formula  space group  system  theory  remark  result  measured
tetragonal BAlN₂  P4̄m2, No. 115  oxygen on the nitrogen site, under -1% of biaxial strain in the (001) plane (on the ordered crystal's own axes), 25% O  PBE+D3  -  calculated widest gap near the Fermi level 1.111 eV; calculated gap between filled and empty levels 0.000 eV  -
monoclinic Al₄Ga₄N₂As₅P  Cm, No. 8  -  GFN1-xTB (tight binding)  -  longitudinal speed of sound in a polycrystal 5.018 km/s; transverse speed of sound in a polycrystal 2.811 km/s; elastic Debye temperature 346.2 K  -
monoclinic BaSbCl(010) surface  Cc, No. 9  5.3 Å film  DFT (PBEsol)  doubtful: the cells may differ in a second way, such as a distortion that only some of them made, so their differences needn't come from the stated change  ionization potential 4.07 eV  -
trigonal ordered In₀.₅Al₀.₅N  P3m1, No. 156  neutral hydrogen interstitial defect, 36-atom cell  DFT (PBEsol)  -  largest shift of a host atom 0.609 Å  -
theta-aluminum oxide(100) surface  -  17.2 Å film  PET-OMAD-S (machine-learned potential)  -  surface energy 0.73 J/m²  Al2O3 (phase not stated): mean surface energy 0.905 J/m² (polycrystal)
cubic SnHf₃O₈  P4̄3m, No. 215  neutral copper interstitial defect, 24-atom cell, from the pure elements  DFT (PBE)  doubtful  defect formation energy 4.90 eV  -
orthorhombic GaIn₄PAs₄(010) surface  Imm2, No. 44  6.3 Å film  DFT (PBEsol)  -  surface energy 0.63 J/m²  -
rhombohedral gallium(II) sulfide (GaS)  R3̄m, No. 166  -  DFT-LDA  -  calculated band gap 1.26 eV  GaS (3-layer polytype, R-3m): band gap 2.55 eV (film, room-temperature photoluminescence)